Simulation summary

According to PBEsol, a Ti-for-In substitution (Ti$_{In}$) (site 1 of 2) in tetragonal In$_{2}$CuLiSe$_{4}$ [No. 82] (25% Ti) has a calculated largest gap near E$_{F}$ of 0.752 eV and a calculated energy gap between occupied and unoccupied states of 0.000 eV. Experiment gives undoped In2CuLiSe4 (alloy, I-42d) a band gap of 1.5 eV. At the PBEsol level, α-CsCl [No. 221] shows a calculated largest gap near E$_{F}$ of 5.227 eV and a calculated energy gap between occupied and unoccupied states of 5.227 eV. Measurements on it find a band gap of 8.3 eV. According to PBE+D3(BJ), a neutral Sn-on-Si antisite defect (Sn$_{Si}$) in tetragonal SnSi$_{2}$C$_{3}$ [No. 119] (30-atom cell) has a calculated largest gap near E$_{F}$ of 1.388 eV and a calculated energy gap between occupied and unoccupied states of 1.388 eV. According to MS2, monoclinic GeAs$_{11}$Te$_{18}$ [No. 8] has a calculated largest gap near E$_{F}$ of 0.312 eV and a calculated energy gap between occupied and unoccupied states of 0.000 eV. According to AM05, spinel In$_{2}$CdO$_{4}$ has a calculated largest gap near E$_{F}$ of 0.877 eV and a calculated energy gap between occupied and unoccupied states of 0.877 eV. At the r2SCAN level, Al substituting for Zn (next to 1 Se and 3 Te) in CdZnSeTe [Cm] (8.33% Al) shows a calculated largest gap near E$_{F}$ of 0.714 eV and a calculated energy gap between occupied and unoccupied states of 0.000 eV. According to r2SCAN, trigonal ordered Mg$_{0.5}$Zn$_{0.5}$O [No. 156] has a calculated largest gap near E$_{F}$ of 1.809 eV and a calculated energy gap between occupied and unoccupied states of 1.809 eV. When Mg0.5Zn0.5O (alloy, P63mc) is measured, the band gap is 4.5 eV (film). According to LAK, a Sn-for-In substitution (Sn$_{In}$) (site 5 of 5) in monoclinic ordered InP$_{0.375}$As$_{0.625}$ [No. 3] (12.5% Sn) has a calculated largest gap near E$_{F}$ of 0.600 eV and a calculated energy gap between occupied and unoccupied states of 0.000 eV. According to PBEsol, Ge substituting for Al (site 4 of 5) in In3Al5P8 [Cm] (1 in 10) has a calculated largest gap near E$_{F}$ of 0.857 eV and a calculated energy gap between occupied and unoccupied states of 0.000 eV. At the r²SCAN+D4 level, wurtzite AgBr [P63mc] shows a calculated largest gap near E$_{F}$ of 1.561 eV and a calculated energy gap between occupied and unoccupied states of 1.561 eV. Experimentally, AgBr (Fm-3m) has a band gap of 2.6 eV (optical excitation energy). According to LDA, Ga substituting for Cd (site 1 of 5) in Cd5Zn3S4Se4 [Cm] (10% Ga) has a calculated largest gap near E$_{F}$ of 0.334 eV and a calculated energy gap between occupied and unoccupied states of 0.000 eV. At the PBEsol+D3(BJ) level, a neutral H-site vacancy (V$_{H}$) in cubic perovskite BaLiH$_{3}$ (40-atom cell) shows a calculated largest gap near E$_{F}$ of 1.312 eV and a calculated energy gap between occupied and unoccupied states of 0.000 eV.